SCAN predicts that the orthorhombic barium dihydride (100) surface (slab thickness = 9.9 Å) has an ionization energy of 4.97 eV.
PBE predicts that a (111)-oriented surface of cuprite (red copper oxide) (slab thickness = 7.5 Å) has an ionization energy of 4.85 eV. As measured, it has an ionisation energy of 5.54 eV (cuprite, simple cubic, (111) face, 300 K, photoemission with 6 eV laser light).
PBE+D3(BJ) gives a sheet of hexagonal zirconium(IV) selenide (ZrSe₂) in P6₃/mmc (2L) an ionization energy of 6.02 eV. In experiments on ZrSe2 (P-3m1), the ionisation energy is 6.12 eV (single crystal, (001) face, photoemission).
PBEsol+D3(BJ) predicts that a (11-20) film of caesium magnesium chloride (CsMgCl₃) (approximately 7 Å thick, indexed in the ordered unit cell, with H on the outermost Cl sites) has an ionization energy of 5.34 eV.
r²SCAN+D3(BJ) predicts that a sheet of Sn2SSe3 in Cm (1 layer) (remark: doubtful) has an ionization energy of 6.34 eV.
HSE06@PBE predicts that the 3C-carborundum (110) surface in F4̄3m (slab thickness 9.2 Å, H-passivated) has an ionization energy of 5.67 eV.
PBEsol gives a (010)-oriented surface of orthorhombic diniobium pentoxide (Nb₂O₅) in Pmmn (slab thickness = 6.4 Å) an ionization energy of 5.73 eV. When Nb2O5 (phase not stated) is measured, the ionisation energy is 7.79 eV.
HSE06 predicts that the chalcopyrite beryllium silicon nitride (110) surface in I4̄2d (slab thickness = 5.8 Å) has an ionization energy of 7.14 eV.
r2SCAN predicts that a neutral Se-on-Te antisite in a sheet of Al2TeSe (36-atom cell) (remark: doubtful) has an ionization energy of 5.71 eV.
vdW-DF-C09 predicts that a sheet of monoclinic ordered Mg₀.₅Zn₀.₅I₂ in P2/m (2L) has an ionization energy of 6.21 eV.
HSE06@PBE predicts that the monoclinic ordered Ga₀.₅Al₀.₅N (010) surface in Cm (slab thickness = 6.3 Å) has an ionization energy of 6.75 eV.
LDA predicts that a sheet of rhombohedral GeSb₂Se₂Te₂ in R3m (1 layer thick) (remark: doubtful) has an ionization energy of 5.78 eV.
revPBE predicts that a (100)-oriented surface of titanium(IV) oxide(B) (slab thickness = 17.3 Å) has an ionization energy of 7.32 eV. As measured, TiO2 (anatase, I41/amd) has an ionisation energy of 7.3 eV (valence band maximum relative to vacuum).
optB88-vdW predicts that a sheet of monoclinic ordered Hf₀.₅Ti₀.₅S₂ in P2/m (2L) has an ionization energy of 6.37 eV.
HSE06 predicts that the (001) surface of ThGeO4 in I41/a (8.6 Å film) has an ionization energy of 7.85 eV.
PBE0@PBE predicts that the monoclinic ordered Hf₀.₅Zr₀.₅O₂ (010) surface in P2₁/m (slab thickness = 7.1 Å) has an ionization energy of 7.40 eV.